{"compound": "CsCl-type cobalt monosilicide", "system": "platinum incorporated on the cobalt sublattice (PtCo), 25% Pt", "method": "r2SCAN", "M_tot per cell [Bohr magnetons]": 2.782, "largest local spin magnetic moment μ_spin [Bohr magnetons]": 0.926}
{"compound": "cubic lanthanum(III) oxide", "space_group": "Ia-3, No. 206", "system": "scandium incorporated on the lanthanum sublattice (ScLa) (site 2 of 2), 1 in 16", "method": "vdW-DF-cx", "energy of substitution [eV]": 0.2}
{"compound": "WP", "space_group": "I41md", "system": "(110) surface, 6.8 Å film", "method": "PBEsol", "work function Φ [eV]": 4.5}
{"compound": "TiGe3O8", "space_group": "P3m1, No. 156", "method": "PBEsol", "remark": "doubtful: the cell and its end members may not have kept one structure", "ΔH_mix relative to TiO2 (P63/mmc) and GeO2 (P63/mmc) [meV/atom]": -24.12}
{"compound": "CoNiSi", "space_group": "Pnma", "system": "(010) surface, 3.6 Å film", "method": "PET-OMat-S (machine-learned potential)", "E_surf [J/m2]": 2.0}
{"compound": "GeSi4C5", "space_group": "P3m1, No. 156", "system": "aluminum incorporated on the silicon sublattice (AlSi) (site 2 of 4), 1 in 16", "method": "optB86b-vdW", "remark": "doubtful: it includes the strain energy of another functional's geometry", "energy of substitution [eV]": 1.4}
{"compound": "bismuth selenoiodide", "space_group": "Pnma, No. 62", "system": "(010) surface plane, 6.3 Å film", "method": "PBE", "electron affinity χ [eV]": 4.1, "experiment": "BiSeI (Pnma): electron affinity 4.1 eV (film, UPS ionisation energy minus the measured optical gap)"}
{"compound": "gamma-V2LiO5", "method": "r2SCAN", "cell length a [Å]": 7.613, "lattice constant b [Å]": 6.559, "lattice parameter c [Å]": 7.498, "experiment": "a = 9.702, b = 3.607, c = 10.664 Å (diffraction, on the paper's own axes)"}
{"compound": "InGaAs2", "space_group": "C2", "system": "(100) surface, 8.4 Å film", "method": "PBE", "average nearest-neighbor distance [Å]": 2.529, "geometric slab thickness excluding atomic radii [Å]": 7.023, "minimum nearest-neighbour distance [Å]": 2.473}
{"compound": "silver hydrogen fluoride", "space_group": "R-3m, No. 166", "system": "(10-10) surface plane, 6.7 Å film", "method": "PBE", "E_surf [J/m2]": 0.2}
{"compound": "RuReB4", "space_group": "P-6m2, No. 187", "system": "neutral rhenium vacancy defect (VRe), 24-atom cell", "method": "PBEsol", "DOS near EF (about ±0.4 eV) [states/eV per atom]": 0.311}
{"compound": "sudburyite (palladium antimonide)", "space_group": "P63/mmc, No. 194", "system": "(10-10) surface plane, 3.6 Å film", "method": "PBE", "average nearest-neighbor distance [Å]": 2.690, "geometric slab thickness excluding atomic radii [Å]": 1.931, "minimum nearest-neighbour distance [Å]": 2.690}
{"compound": "MoWSe3Te", "space_group": "P3m1, No. 156", "method": "HSE06@PBE", "theoretical largest eigenvalue gap in the neighborhood of the Fermi level [eV]": 1.104, "theoretical HOMO-LUMO energy gap ΔEHL [eV]": 1.104}
{"compound": "Cd4TeSe2S", "space_group": "P-42m, No. 111", "method": "PBE+D3", "remark": "doubtful: it includes the strain energy of another functional's geometry", "ΔEf [eV/atom]": -0.6}
{"compound": "rutile iridium dioxide", "system": "(001) surface plane, 4.7 Å film", "method": "SevenNet-0 (machine-learned potential)", "E_surf [J/m2]": 1.8}
{"compound": "CdNa6Cl8", "space_group": "Fm-3m, No. 225", "method": "SevenNet-0+D3(BJ) (machine-learned potential)", "VRH shear modulus G [GPa]": 13.40, "E_VRH [GPa]": 34.09, "C11 [GPa]": 50.06, "C12 [GPa]": 12.36, "C44 [GPa]": 10.64, "Hill-averaged Poisson ratio": 0.272}
{"compound": "B2 PdAl", "space_group": "Pm-3m", "method": "PET-OMat-S (machine-learned potential)", "atomic volume [A^3/atom]": 15}
{"compound": "Zr4HfO10", "space_group": "I4/m, No. 87", "system": "(101) surface plane, 8.5 Å film", "method": "LDA", "theoretical minimum direct energy gap [eV]": 3.909}
{"compound": "Ga3NPAs", "space_group": "P3m1, No. 156", "system": "selenium incorporated on the phosphorus sublattice (SeP), 1 in 4", "method": "r2SCAN", "DOS near EF (about ±0.4 eV) [states/eV per atom]": 0.071}
{"compound": "FePtNi", "space_group": "Imm2", "system": "(100) surface, 6.7 Å film", "method": "PBE", "work function Φ [eV]": 4.5}
{"compound": "FeSi-type osmium monosilicide", "method": "PBEsol", "atomic volume [A^3/atom]": 13, "experiment": "volume 13.22 Å³/atom (diffraction)"}
{"compound": "Ga2AsSb", "system": "(11-20) film, about 8 Å thick ({110} on the underlying cubic axes)", "method": "PBEsol+D3(BJ)", "ionization potential (IP) [eV]": 4.7}
{"compound": "MoRh", "space_group": "R-3m", "system": "neutral Rh-on-Mo antisite, under -1% of biaxial strain in the (0001) plane ({111} on the underlying cubic axes), 32-atom cell", "method": "PBEsol+D3(BJ)-ATM", "DOS near EF (about ±0.4 eV) [states/eV per atom]": 0.950}
{"compound": "Cd4SeS2Te", "space_group": "Pmm2, No. 25", "method": "LDA", "ΔEf [eV/atom]": -0.5}
{"compound": "RuTiO4", "space_group": "Cmmm, No. 65", "system": "(100) surface plane, 9.7 Å film", "method": "PBEsol+U", "theoretical band gap Eg [eV]": 0.0}
{"compound": "Al2InScN4", "space_group": "Imma, No. 74", "system": "(110) surface plane, 8.7 Å film", "method": "MACE-MPA-0 (machine-learned potential)", "E_surf [J/m2]": 0.8}
{"compound": "δ-WN", "space_group": "P-6m2", "method": "PBEsol", "cell length a [Å]": 2.846, "lattice parameter c [Å]": 2.880, "density ρ [g cm⁻³]": 16.26, "average nearest-neighbor distance [Å]": 2.185, "mean separation ⟨d⟩ between tungsten and its 6 closest neighbors [Å]": 2.185, "experiment": "a = 2.893, c = 2.826 Å (simple hexagonal, 298 K), density 15940 kg/m³ (hexagonal)"}
{"compound": "InAl3P4", "space_group": "P-43m, No. 215", "method": "PET-OMat-S (machine-learned potential)", "transverse wave speed cT in a polycrystalline solid [km/s]": 3.734, "θD from the mean sound velocity [K]": 440.5}
{"compound": "Ga6Te3Se2S", "system": "sheet", "method": "r2SCAN", "remark": "doubtful", "ionization potential (IP) [eV]": 5.7}
{"compound": "InAlTe3", "space_group": "Cm", "system": "sheet, 2 layers", "method": "PBE+D3(BJ)", "DOS near EF (about ±0.2 eV) [states/eV per atom]": 0.155}
{"compound": "CdMgSe2", "space_group": "P3m1, No. 156", "method": "HSE06@PBE", "theoretical largest eigenvalue gap in the neighborhood of the Fermi level [eV]": 2.181, "theoretical HOMO-LUMO energy gap ΔEHL [eV]": 2.181}
{"compound": "MoWSSe3", "space_group": "Cm, No. 8", "system": "sheet, 1 layer", "method": "HSE06@PBE", "theoretical band gap Eg [eV]": 2.0}